First-principles data

PtMn (P4/mmm), +3% shear strain between [100] and [001] by DFT-PBEsol => magnetization M 0.00 Bohr magnetons per atom
WMnS2Se2 (P3m1, trigonal) by rev-vdW-DF2 => magnetization M 0.20 Bohr magnetons per atom
Fe2CoCu (Pmmm) by DFT-PBEsol => magnetization M 1.56 Bohr magnetons per atom
Pb2HfRuO6 (C2/m, monoclinic) by DFT (LDA) => magnetization M 0.20 Bohr magnetons per atom
KCaVO4 (Cmcm) by DFT-r2SCAN => magnetization M 0.00 Bohr magnetons per atom
L12 MnZn3 (Pm-3m), on the lattice of TiZn3 by DFT-PBE => magnetization M 0.75 Bohr magnetons per atom
Lu3Mn2O7 (I4/mmm) by PBE+U => magnetization M 0.75 Bohr magnetons per atom
CoCd3O4 (Pm, monoclinic) by DFT-HSE06 => magnetization M 0.00 Bohr magnetons per atom
MnHg2Te3 (Cm, monoclinic) by DFT-PBE => magnetization M 0.00 Bohr magnetons per atom
YFeGa3Ge (I4mm) by DFT-PBE => magnetization M 0.00 Bohr magnetons per atom
AlCo (C2/m, monoclinic) by DFT-PBEsol => magnetization M 0.21 Bohr magnetons per atom
VWS3Te (P3m1, trigonal) by DFT-PBE => magnetization M 0.12 Bohr magnetons per atom
CoFeB (Ima2, orthorhombic), +1.6% biaxial strain parallel to (001) by DFT-PBEsol => magnetization M 0.98 Bohr magnetons per atom
LaBiFe2O6 (R32, rhombohedral) by DFT-r2SCAN => magnetization M 0.86 Bohr magnetons per atom
BeZr2Co5C2 (P4/mbm, tetragonal) by DFT-PBE => magnetization M 0.00 Bohr magnetons per atom
HfVO4 (P21/c, monoclinic), at the lattice parameters of TiVO4 by DFT-PBEsol => magnetization M 0.17 Bohr magnetons per atom
Fe (I4/mmm), +1.6% biaxial strain in the (001) plane by DFT-PBE => magnetization M 0.00 Bohr magnetons per atom [experiment: Fe (bct, I4/mmm): saturation moment per atom = 2.2 μB (40 K, 0.8 nm film on MgO(001), Au capped, polarised neutron reflection)]
VWO5 (I4mm), on the lattice of HfWO5 by PW91 => magnetization M 0.14 Bohr magnetons per atom
TiVO4 (Pmc21, orthorhombic), -1% biaxial strain parallel to (001) by DFT-PBE => magnetization M 0.17 Bohr magnetons per atom
FeOCl, freestanding sheet by DFT-PBE (remark: not the ground state) => magnetization M 1.59 Bohr magnetons per atom
V2HfMoO8 (Cmmm, orthorhombic) by SCAN => magnetization M 0.33 Bohr magnetons per atom
Nd2MnO4 (Fmmm, orthorhombic) by DFT-r2SCAN => magnetization M 0.00 Bohr magnetons per atom
Ti2CrN3 (P-3m1, trigonal), shear strain of +6.75% between the [1-100] and [0001] directions by WC => magnetization M 0.39 Bohr magnetons per atom
FeGeSi (Ima2, orthorhombic), shear strain of +3.6% between the [001] and [100] directions by DFT-PBE => magnetization M 0.34 Bohr magnetons per atom
Fe5NiO8 (R-3m, rhombohedral), -0.5% biaxial strain parallel to (0001) by DFT (LDA) (remark: not the ground state; doubtful: the cells may be in different spin or electronic states, so their differences needn't come from the stated change) => magnetization M 1.32 Bohr magnetons per atom
spinel ZnCr2S4 (Fd-3m) by revPBE => magnetization M 0.86 Bohr magnetons per atom [experiment: saturation moment per atom = 0.8571 μB (single crystal, in a saturating field, 1.5 K, pulsed-field magnetisation)]
WMoMnB2 (Cmmm, orthorhombic), biaxially strained by -2.25% in the (001) plane, cell otherwise fixed by DFT-PBEsol => magnetization M 0.37 Bohr magnetons per atom
CoPtNi (Imm2, orthorhombic) by DFT-PBEsol => magnetization M 0.94 Bohr magnetons per atom
Ni (P63/mmc, hexagonal) by PW91 => magnetization M 0.63 Bohr magnetons per atom [experiment: Ni (fcc, Fm-3m): saturation moment per atom = 0.6 μB]
CsAgMnF6 (Imma) by DFT-r2SCAN => magnetization M 0.39 Bohr magnetons per atom
W3ReSe8 (P-6m2, hexagonal), +0.8% strain applied along the [11-20] axis by PBE+D3(BJ) => magnetization M 0.04 Bohr magnetons per atom
BiFeO3 (P4mm) by DFT-PBEsol (remark: not the ground state) => magnetization M 0.94 Bohr magnetons per atom [experiment: BiFeO3 (perovskite): saturation moment per atom = 0.01 μB (in a saturating field, 5 K, weak ferromagnetism of canted antiferromagnet, epitaxial film, SQUID magnetometry)]